According to DFT (PBEsol), CePd2Ga2 (No. 129) (+0.75% biaxial strain in the (110) plane) (remark: doubtful: the average over energy may be far from the value at the Fermi level itself, and can even change the other way) has a density of states within about 0.2 eV of the Fermi level of 1.605 states/eV per atom.

According to r2SCAN+rVV10, GaAlP2 (No. 115) has an elastic Debye temperature of 494.6 K.

At the DFT (PBE) level, Cd2Zn3S4Se (No. 160) (-2.4% biaxial strain in the (0001) plane) shows a mean electron mass of 0.12 m_e.

At the DFT (PBEsol) level, Ga3AlO6 (No. 146) (-1.2% uniaxial strain along [1-100]) shows a volume of 9.4 Å³/atom.

According to HSE06@PBE, Ge3Si3N8 (No. 5) (-0.5% uniaxial strain along [100]) has a computed smallest direct gap of 4.363 eV.

In the lab, Si3N4 (P63/m) shows an electronic permittivity of 4. At the PBE+D3(BJ) level, spinel Si3N4 shows a mean electronic relative permittivity of 5.245.

At the DFT (PBE) level, WReSe4 (No. 187) shows a net moment of 0.10 μB/atom.

Experimentally, Tl (P63/mmc) has a = 3.456, c = 5.531 Å (alpha, hcp, 293 K) and a density of 11.85 g/cm³ (hcp, 298 K). According to DFT (PBEsol), α-Tl has a lattice constant a of 3.493 Å, a lattice constant c of 5.423 Å, a density of 11.84 g/cm³, a mean distance to the nearest neighbour of 3.379 Å and a shortest distance from Tl to another atom of 3.379 Å.

In experiments on unstrained NaNbO3 (Pbcm), the band gap is 3.4 eV (photoconductivity). At the WC level, NaNbO3 (No. 160) (-1.5% biaxial strain in the (0001) plane) shows a computed band gap of 2.38 eV.

According to HSE06@PBE, SnGe3Si12 (No. 8) (+2.4% biaxial strain in the (100) plane, other dimensions held) has a computed band gap of 0.91 eV.

According to hybrid DFT (HSE06), NbSTe (F-43m) has a computed band gap of 0.00 eV.

At the DFT (r2SCAN) level, Mg4GeBr4 (P-43m) shows a hole mass (harmonic mean over directions) of 0.407 m_e.

According to DFT (r2SCAN), Pd7Ga3 (No. 12) (-3% biaxial strain in the (001) plane, other dimensions held) (remark: doubtful: the average over energy may be far from the value at the Fermi level itself, and can even change the other way) has a density of states within about 0.2 eV of the Fermi level of 0.258 states/eV per atom.

At the DFT (PBEsol) level, ZnGaAl (No. 166) shows a density of states within about 0.2 eV of the Fermi level of 0.330 states/eV per atom.

At the SevenNet-l3i5 (machine-learned potential) level, Fe7PtPd6 (P4/mmm) (+1.5% biaxial strain in the (001) plane, other dimensions held) shows an energy relative to the unstrained cell of 6.090 meV/atom and a mean in-plane stress, positive in tension of 4.617 GPa.

According to PET-OMat-S (machine-learned potential), Mg3S2Se (I-4m2) has an energy of formation of -1.36 eV/atom.

According to DFT (r2SCAN), GaAlNP (P3m1) (+0.8% biaxial strain in the (0001) plane) (remark: without LO-TO splitting) has a top optical phonon of 715 cm-1.

According to DFT (PBEsol), Sn4C3Ge (No. 115) has a density of states within about 0.2 eV of the Fermi level of 0.174 states/eV per atom.

According to RPBE, WMo2 (No. 12) (-1% biaxial strain in the (001) plane) has a density of states within about 0.2 eV of the Fermi level of 0.532 states/eV per atom.

At the PET-MAD-S 1.6 (machine-learned potential) level, TaNb2C3 (P-6m2) (remark: without LO-TO splitting) shows a top optical phonon of 693 cm-1.

Experimentally, unstrained Li2CO3 (C2/c) has a highest zone-centre phonon of 1468 cm⁻¹ (powder, ATR infrared spectroscopy). At the DFT (PBEsol) level, zabuyelite (Li2CO3) (+0.8% biaxial strain in the (001) plane) (remark: without LO-TO splitting) shows a top optical phonon of 1475 cm-1.

According to DFT (PBE), Ba2ScNbO6 (No. 25) has a density of 5.843 g/cm³, a mean distance to the nearest neighbour of 2.156 Å, a lattice constant a of 4.126 Å, a lattice constant b of 8.324 Å, a lattice constant c of 4.208 Å and a mean distance from the Nb site to its 6 nearest neighbours of 2.041 Å.

At the PET-OMat-S (machine-learned potential) level, Ti2HfCN2 (No. 156) (+1.2% biaxial strain in the (0001) plane) shows a volume of 10.8 Å³/atom.

According to SCAN, YNbO4 (P-4m2) has an energy of formation of -3.23 eV/atom.

According to DFT (PBE), Mn2Co3Ni3 (P-4m2) has a lattice constant a of 3.563 Å, a lattice constant c of 6.983 Å, a density of 8.665 g/cm³ and a mean distance to the nearest neighbour of 2.484 Å.

According to DFT (PBEsol), Y2STe2 (No. 187) (remark: doubtful: it includes the strain energy of another functional's geometry) has an energy of formation of -1.47 eV/atom.

At the MACE-MPA-0 (machine-learned potential) level, ZrW (No. 65) shows a shear modulus (Hill average) of 51.52 GPa, a Young's modulus (Hill average) of 141.9 GPa, a Poisson's ratio (Hill average) of 0.377, a longitudinal speed of sound in a polycrystal of 4.632 km/s, a transverse speed of sound in a polycrystal of 2.057 km/s and an elastic Debye temperature of 260.1 K.

According to PET-OMat-S (machine-learned potential), SrNiSi2O6 (No. 15) has a bulk modulus of 110 GPa.

At the rigid-ion Morse (force field) level, SnSiO4 (No. 9) (-1.2% uniaxial strain along [010]) (remark: doubtful: it relaxed to a cell whose proportions differ from the given one's by over 8%) shows a volume of 16.3 Å³/atom.

According to PET-OMat-S (machine-learned potential), HgCd2S2Se (No. 156) has an elastic constant C44 of 14.45 GPa, a Poisson's ratio (Hill average) of 0.347, a longitudinal speed of sound in a polycrystal of 3.534 km/s, a transverse speed of sound in a polycrystal of 1.710 km/s and an elastic Debye temperature of 189.3 K.

At the GW (G0W0 from PBE) level, RbKCl2 (No. 123) (+1.5% uniaxial strain along [100]) shows a computed smallest direct gap of 7.639 eV.

At the GLLB-SC level, cubic BaSnO3 (Pm-3m) (-0.5% uniaxial strain along [001]) (remark: doubtful) shows a hole mass (harmonic mean over directions) of 1.294 m_e.